{"compound": "La3YGePTe2", "space_group": "Pm, #6", "method": "PET-OMat-S (machine-learned potential)", "bulk modulus [GPa]": 59}
{"compound": "Ga4NAs2Sb", "space_group": "I-4, #82", "method": "TASK", "electron effective mass [electron masses]": 0.05}
{"compound": "Ti4Nb4Se3S", "space_group": "I4mm, #107", "method": "SevenNet-l3i5 (machine-learned potential)", "remark": "doubtful: it includes the strain energy of another functional's geometry", "energy of mixing from TiNbSe and TiNbS in the P4/nmm structure [meV/atom]": 5.638}
{"compound": "LaAuMn2", "space_group": "R3m", "method": "HSE06", "remark": "not the ground state", "lowest optical phonon at the zone centre (negative if imaginary) [cm⁻¹]": 86.47}
{"compound": "InGa5TlSb7", "space_group": "R3m, #160", "method": "PBEsol", "elastic constant C44 [GPa]": 22.16, "Poisson's ratio (Hill average)": 0.281, "longitudinal speed of sound in a polycrystal [km/s]": 3.653, "transverse speed of sound in a polycrystal [km/s]": 2.015, "elastic Debye temperature [K]": 213.9}
{"compound": "TiPdSi", "space_group": "F-43m", "method": "PBEsol", "calculated smallest direct gap [eV]": 1.526}
{"compound": "Ga2AlBAs4", "space_group": "P3m1, #156", "method": "HSE06", "volume [Å³ per atom]": 21}
{"compound": "TiO2", "space_group": "Pmmn, #59", "method": "PBEsol", "lowest optical phonon at the zone centre (negative if imaginary) [cm⁻¹]": 96.75, "mean electronic relative permittivity": 5.510, "experimental value": "TiO2 (P42/mnm): electronic permittivity = 6.34 (average over crystal directions)"}
{"compound": "MnTiF6", "space_group": "Fm-3m, #225", "system": "-1% uniaxial strain along [111]", "method": "HSE06", "lattice constant a [Å]": 7.949, "density [g/cm³]": 2.868, "mean distance to the nearest neighbour [Å]": 1.895, "shortest distance from Ti to its first shell of neighbours [Å]": 1.864, "longest distance from Ti to its first shell of neighbours [Å]": 1.864, "mean transverse strain [%]": 0.411, "experimental value": "unstrained MnTiF6 (VF3 type, R-3c): density = 3.09 g/cm³ (powder, X-ray density)"}
{"compound": "LaAuGa6", "space_group": "P4/mmm, #123", "system": "-1% biaxial strain in the (100) plane", "method": "r2SCAN", "lowest optical phonon at the zone centre (negative if imaginary) [cm⁻¹]": 48.44}
{"compound": "K2PdClBr3", "space_group": "Amm2", "method": "LDA", "volume [Å³ per atom]": 29}
{"compound": "ZrPdAuAl", "space_group": "Imm2, #44", "method": "HSE06", "remark": "doubtful: the cell and its end members may not have kept one structure", "energy of mixing from ZrAu2Al and ZrPd2Al in the Fm-3m structure [meV/atom]": -11.05}
{"compound": "LuCu4In", "space_group": "F-43m, #216", "method": "PBEsol", "lowest optical phonon at the zone centre (negative if imaginary) [cm⁻¹]": 111.7}
{"compound": "InAlTe3", "space_group": "P21/m", "method": "HSE06+D3", "calculated band gap [eV]": 1.1}
{"compound": "Cd2STe", "space_group": "Pmn2_1, #31", "system": "at 0.5 GPa", "method": "HSE06", "lowest optical phonon at the zone centre (negative if imaginary) [cm⁻¹]": 34.71}
{"compound": "Mg5CdO6", "space_group": "P-6m2", "system": "on the lattice of Mg5ZnO6", "method": "HSE06", "calculated smallest direct gap [eV]": 3.389, "median energy of the optical transitions [eV]": 12.56}
{"compound": "NiRhCu8", "space_group": "P2/m, #10", "method": "SevenNet-l3i5 (machine-learned potential)", "formation energy [eV per atom]": 0.0}
{"compound": "MoFe4", "space_group": "I4/m, #87", "method": "EAM (force field)", "elastic constant C44 [GPa]": 112.4, "Poisson's ratio (Hill average)": 0.304, "longitudinal speed of sound in a polycrystal [km/s]": 5.878, "transverse speed of sound in a polycrystal [km/s]": 3.121, "elastic Debye temperature [K]": 448.5}
{"compound": "wurtzite BeS", "space_group": "P63mc", "system": "+1.5% biaxial strain in the (11-20) plane", "method": "SevenNet-l3i5+D3(BJ) (machine-learned potential)", "lowest optical phonon at the zone centre (negative if imaginary) [cm⁻¹]": 147.6}
{"compound": "CrFeF6", "space_group": "R-3", "method": "LAK", "remark": "not the ground state", "largest spin moment on one atom [μB]": 4.320}
{"compound": "SiGe5Sb8", "space_group": "Cc", "method": "LDA", "formation energy [eV per atom]": 0.3}
{"compound": "CGe2Si5", "space_group": "I-42m", "system": "+0.75% shear strain between [110] and [001]", "method": "PBEsol", "energy relative to the unstrained cell [meV/atom]": 0.271, "shear stress [GPa]": 0.658}
{"compound": "Ag2B2S3Se", "space_group": "C2", "method": "HSE06", "lattice constant a [Å]": 10.12, "lattice constant b [Å]": 5.478, "lattice constant c [Å]": 5.677, "density [g/cm³]": 5.101, "mean distance to the nearest neighbour [Å]": 2.108, "β of the conventional cell [°]": 121.4}
{"compound": "Sr3TiAl2O9", "space_group": "P-3m1", "method": "HSE06", "calculated band gap [eV]": 0.0}